DFT-LDA run on TiI2O7 (Cmc21), neutral I interstitial, 40-atom cell (remark: doubtful) finished: net spin moment of the cell = 0.000 μB, largest spin moment on one atom = 0.000 μB
BEEF-vdW run on AgRh4Sr2Sb3 (P-4m2, No. 115), Au-on-Rh substitution (site 1 of 3), site fraction 1/16 finished: density of states within about 0.4 eV of the Fermi level = 0.666 states/eV per atom
AM05 run on Cu2NiCo (P2/m, No. 10) (remark: doubtful: it includes the strain energy of another functional's geometry) finished: energy of formation = 0.1 eV per atom
GGA-PBEsol run on ZnCd2S2Se (R3, No. 146), neutral S vacancy (next to 2 Cd and 2 Zn), relative to the pure elements, supercell of 48 atoms finished: defect formation energy = 2.7 eV
AM05+U run on Ga4Cu2EuBa (Amm2, No. 38) finished: density of states within about 0.4 eV of the Fermi level = 0.450 states/eV per atom, spin polarisation near the Fermi level = 0.21 %, largest spin moment on one atom = 6.770 μB
vdW-DF run on Tl2PdF5 (P4/mmm, No. 123) finished: density of states within about 0.4 eV of the Fermi level = 0.122 states/eV per atom
r²SCAN run on defect stannite Ga2ZnSe4 finished: calculated widest gap near the Fermi level = 1.598 eV, calculated gap between filled and empty levels = 1.598 eV [measured: band gap 2.44 eV (defective stannite, single crystal, 0 K, temperature-dependent optical absorption)]
r²SCAN run on Ca4Sr8Ba, (100)-oriented film, film thickness ~7 Å, plane indexed on the ordered lattice, Li replacing the outermost Ca atoms finished: work function = 2.6 eV
r²SCAN run on Co2Mn (Cmcm, No. 63), (010) facet, film thickness 12.7 Å (remark: doubtful: it includes the strain energy of another functional's geometry) finished: surface energy = 1.9 J/m²
TPSSh run on GaAl3Sb4 (Amm2) finished: calculated widest gap near the Fermi level = 1.056 eV, calculated gap between filled and empty levels = 1.056 eV
OFR2 run on As (P-3m1), sheet, 4 layers finished: electron affinity = 4.3 eV
GGA-PBEsol run on AlAg3 (C2/m, No. 12), Pb-on-Al substitution, site fraction 1/8 finished: density of states within about 0.4 eV of the Fermi level = 0.288 states/eV per atom
DFT-LDA run on InCdAgS3 (Cm, No. 8), (010) facet, film thickness 4.1 Å finished: ionization potential = 5.9 eV
r²SCAN run on Ti3SiO (Cmcm, No. 63) finished: energy of formation = -1.6 eV per atom
GGA-PBEsol run on GaNb2C (R-3m, No. 166), neutral Nb on the Ga site, cell size N_atoms = 28 finished: density of states within about 0.4 eV of the Fermi level = 0.421 states/eV per atom
MACE-MPA-0 (machine-learned potential) run on Hf2TiN3 (P21/m), S substituting for N (next to 5 Hf and 1 Ti), 1 in 12 finished: substitution energy = 2.6 eV
BEEF-vdW run on SnCd2Ag2Au4 (C2/m, No. 12) finished: density of states within about 0.4 eV of the Fermi level = 0.318 states/eV per atom
DFT-LDA run on BeSe2 (Pa-3) (remark: doubtful: it includes the strain energy of another functional's geometry) finished: energy of formation = -0.3 eV per atom
r2SCAN+rVV10 run on Mn2Ge (P63/mmc) finished: density of states within about 0.4 eV of the Fermi level = 0.548 states/eV per atom, spin polarisation near the Fermi level = -23.16 %, largest spin moment on one atom = 3.465 μB
PBEsol+D4 run on USiS (P4/nmm, No. 129) finished: density of states within about 0.4 eV of the Fermi level = 1.592 states/eV per atom, spin polarisation near the Fermi level = 51.47 %, largest spin moment on one atom = 1.365 μB
r²SCAN run on Ga3Au4Ba2Sb (C222, No. 21) finished: density of states within about 0.4 eV of the Fermi level = 0.463 states/eV per atom
r²SCAN run on CsK2I2Br (Cmmm) finished: volume = 48 Å³ per atom
DFT-LDA run on Sn6GeSi9 (Cm, No. 8), P-on-Si substitution (site 8 of 9), site fraction 1/27 finished: calculated gap between filled and empty levels = 0.000 eV
HSE run on GeO, ultrathin sheet finished: lattice constant a = 2.960 Å, lattice constant b = 4.537 Å, height between the outermost atoms = 2.220 Å